{"formula": "KRbSe₅(010)", "sg": "Cm", "case": "8.4 Å film", "xc": "HISS", "electron affinity χ [eV]": 2.8}
{"formula": "AgAu₃Sr₂", "sg": "Cm", "case": "neutral Sr vacancy (V_{Sr}) (site 2 of 2), 24-atom cell", "xc": "HSE06", "density of states N(E) averaged over approximately EF ± 0.4 eV [states/eV per atom]": 0.261}
{"formula": "Ga₅Cu₂Ba(010)", "sg": "Immm", "case": "7.1 Å film", "xc": "HSE06", "workfunction [eV]": 3.6}
{"formula": "ZnO2", "sg": "Pa-3", "case": "Nb substituting for Zn, 1 in 8", "xc": "HSE06", "remark": "doubtful", "calculated widest band gap in the vicinity of the Fermi level [eV]": 1.813, "experiment": "ZnO2 (Pa-3): band gap 4.6 eV (nanostructure, optical absorption)"}
{"formula": "Pd8InGa2", "sg": "Immm", "case": "(001) surface, 18.2 Å film", "xc": "mBEEF", "remark": "doubtful: it includes the strain energy of another functional's geometry", "E_surf [J/m2]": 1.3}
{"formula": "Ca2MgMoO6", "sg": "Fm-3m", "xc": "LDA", "average volume per atom [Å^3/atom]": 11}
{"formula": "MnCo5Ga2", "sg": "I4/mmm", "xc": "r2SCAN", "E_f [eV/atom]": -0.2}
{"formula": "AlInAsSb", "sg": "P3m1", "case": "neutral As-on-In antisite defect (As_{In}), 36-atom cell", "xc": "r²SCANh", "remark": "doubtful: the step to a band edge, which was taken from another method's bands, may not hold here", "calculated widest band gap in the vicinity of the Fermi level [eV]": 0.809, "calculated highest occupied to lowest unoccupied eigenvalue gap [eV]": 0.809}
{"formula": "Nb5Se4", "sg": "I4/m", "case": "W substituting for Nb (12-fold site), 1 in 15", "xc": "HSE06", "substitutional energy [eV]": 1.4}
{"formula": "CuRh₈(110)", "sg": "I4/mmm", "case": "11.3 Å film", "xc": "HSEsol", "remark": "doubtful: it includes the strain energy of another functional's geometry", "E_surf [J/m2]": 2.7}
{"formula": "BaGaSbF", "sg": "P4/nmm", "case": "(100) surface, 9.6 Å film", "xc": "TM", "valence band maximum below the vacuum level [eV]": 3.4}
{"formula": "ordered SnS₁.₅Te₀.₅", "sg": "P3m1", "case": "neutral Sn self-interstitial (Snᵢ), 24-atom cell, from the pure elements", "xc": "r²SCAN+D3(BJ)", "formation enthalpy [eV]": 0.2}
{"formula": "AlInO₃(112̄0)", "sg": "R3c", "case": "10.3 Å film", "xc": "PBEsol+D3(BJ)", "electron affinity χ [eV]": 4.7}
{"formula": "In₂Pt₃", "sg": "P6₃/mmc", "xc": "HSE06", "remark": "doubtful", "density of states N(E) averaged over approximately EF ± 0.4 eV [states/eV per atom]": 0.153}
{"formula": "Cu2HgSiSeSTe2", "sg": "Cm", "xc": "PET-MAD-S 1.6 (machine-learned potential)", "incompressibility [GPa]": 50}
{"formula": "SnLa₂SrO₆", "sg": "P2₁/c", "xc": "PBEsol", "θD from elastic constants [K]": 361.8}